Computed values

Q: What does PBEsol give for a sheet of GeS (+1.2% uniaxial strain in its plane, at right angles to a shortest lattice vector) (remark: doubtful)?
A: The b-axis length is 4.081 angstrom.

Task: estimate the PBE result for H4FeO2Cl2 [C2/m, monoclinic].
Answer: b-axis length 8.534 angstrom, unit cell dimension c 3.545 angstrom, crystal density 2.291 g/cm3, mean nearest-neighbour distance 1.378 angstrom and ∠(a, c) of the conventional cell 103.2 degrees
As measured, it has a = 7.352, b = 8.561, c = 3.637 Å (298 K, X-ray powder diffraction, on the paper's own axes) and a density of 2.358 g/cm³.

Task: estimate the r2SCAN result for an ultrathin sheet of ScTeCl (uniaxial strain εxx = -1%, x ∥ shortest lattice vector) (remark: doubtful).
Answer: b-axis length 6.253 angstrom

Q: What does r2SCAN give for indium(II) sulfide [Pnnm, orthorhombic] (initial symmetry Pnnm)?
A: The b-axis length is 10.65 angstrom, the unit cell dimension c is 3.962 angstrom, the crystal density is 4.901 g/cm3, the mean nearest-neighbour distance is 2.524 angstrom and the d_min(In–any atom) is 2.524 angstrom.
In experiments on InS (Pnnm), a = 4.443, b = 10.642, c = 3.94 Å (diffraction, on the paper's own axes) and the density is 5.2 g/cm³ (orthorhombic, 298 K).

Q: What does PBEsol give for CuSn4 [Ccce, orthorhombic] (biaxially strained by -3% in the (010) plane) (remark: doubtful: the k-mesh, or the interpolation on it, may be too coarse)?
A: The b-axis length is 12.10 angstrom, the crystal density is 7.954 g/cm3, the mean nearest-neighbour distance is 2.728 angstrom, the shortest center-to-vertex distance in the Cu coordination polyhedron is 2.728 angstrom, the maximum distance from Cu to its first-shell neighbors is 2.735 angstrom and the out-of-plane strain ε⊥ for the (010) orientation is 2.378 %.

Task: estimate the PBE result for Au4In3Sn [Pmm2, orthorhombic] (-3.6% uniaxial deformation along [001]).
Answer: b-axis length 4.420 angstrom, unit cell dimension c 10.35 angstrom, crystal density 11.80 g/cm3, mean nearest-neighbour distance 2.782 angstrom, shortest center-to-vertex distance in the Au coordination polyhedron 2.773 angstrom and maximum distance from Au to its first-shell neighbors 3.094 angstrom

Q: What does PBE give for AuCuSn8 [C222, orthorhombic] (-0.5% uniaxial deformation along [010])?
A: The b-axis length is 11.66 angstrom.

Task: estimate the PBE+D3(BJ) result for MgSn3O4 [Cm] (+2.4% uniaxial strain along [001]).
Answer: b-axis length 4.340 angstrom, unit cell dimension c 11.78 angstrom, crystal density 5.686 g/cm3, mean nearest-neighbour distance 2.102 angstrom, shortest center-to-vertex distance in the O coordination polyhedron 1.972 angstrom and maximum distance from O to its first-shell neighbors 2.749 angstrom

Q: What does PBE+D3(BJ) give for InB3N3As [Pmm2, orthorhombic] (remark: doubtful)?
A: The b-axis length is 6.829 angstrom.

Task: estimate the PBE result for Pb2Bi2O5 [P2_1/c, monoclinic] (remark: doubtful).
Answer: b-axis length 7.458 angstrom

Q: What does PBEsol give for AgCuO [Cmme, orthorhombic] (+2% uniaxial deformation along [001]) (remark: doubtful)?
A: The b-axis length is 7.478 angstrom and the unit cell dimension c is 3.996 angstrom.

Task: estimate the r2SCAN result for SiGeO4 [P1] (at 2 GPa) (remark: doubtful).
Answer: b-axis length 7.119 angstrom

Task: estimate the PBE result for GaSb [Pmmn] (remark: doubtful).
Answer: b-axis length 5.706 angstrom

Q: What does PBE+D3(BJ) give for montroydite (HgO) [Pnma] (remark: doubtful)?
A: The b-axis length is 5.560 angstrom, the unit cell dimension c is 3.606 angstrom and the mean nearest-neighbour distance is 2.064 angstrom.
Measurements on it find a = 6.612, b = 5.52, c = 3.521 Å (on the paper's own axes).

Q: What does rVV10 give for CoPbH3 [Cmcm, orthorhombic] (biaxially strained by -1.2% in the (010) plane) (remark: doubtful)?
A: The b-axis length is 14.14 angstrom, the shortest center-to-vertex distance in the H coordination polyhedron is 0.894 angstrom and the out-of-plane strain ε⊥ for the (010) orientation is 0.967 %.

Task: estimate the rev-vdW-DF2 result for AlBAs2 [Amm2, orthorhombic] (remark: doubtful).
Answer: b-axis length 7.088 angstrom

Task: estimate the PBE result for rubidium hydroxide [Cmcm, orthorhombic] (biaxially strained by +2% in the (001) plane) (remark: doubtful).
Answer: b-axis length 12.71 angstrom and maximum distance from Rb to its first-shell neighbors 3.382 angstrom

Q: What does PBE give for TiVO4 [P21/m] (-4.5% biaxial strain in the (100) plane)?
A: The b-axis length is 3.545 angstrom and the unit cell dimension c is 8.615 angstrom.

Task: estimate the PBEsol result for NaFeO2 [C2/m] (+2% uniaxial strain along [001]) (remark: doubtful).
Answer: b-axis length 2.947 angstrom and mean nearest-neighbour distance 2.091 angstrom

Task: estimate the rVV10 result for ZnWO4 [C2/c] (remark: doubtful).
Answer: b-axis length 12.69 angstrom

Q: What does PBEsol give for WMoS6 [Amm2, orthorhombic] (remark: doubtful)?
A: The b-axis length is 10.97 angstrom.

Q: What does r2SCAN give for TiPt7Si8 [Pm, monoclinic]?
A: The b-axis length is 3.584 angstrom, the crystal density is 11.21 g/cm3, the mean nearest-neighbour distance is 2.434 angstrom and the ∠(a, c) of the conventional cell is 95.39 degrees.

Task: estimate the PBEsol result for hafnium monosilicide [Cmmm, orthorhombic] (remark: doubtful).
Answer: b-axis length 4.595 angstrom

Task: estimate the PBE result for Pb3ZrTi2O9 [Cmm2, orthorhombic] (at a pressure of 7.5 GPa) (remark: doubtful).
Answer: b-axis length 16.74 angstrom and shortest center-to-vertex distance in the Zr coordination polyhedron 1.982 angstrom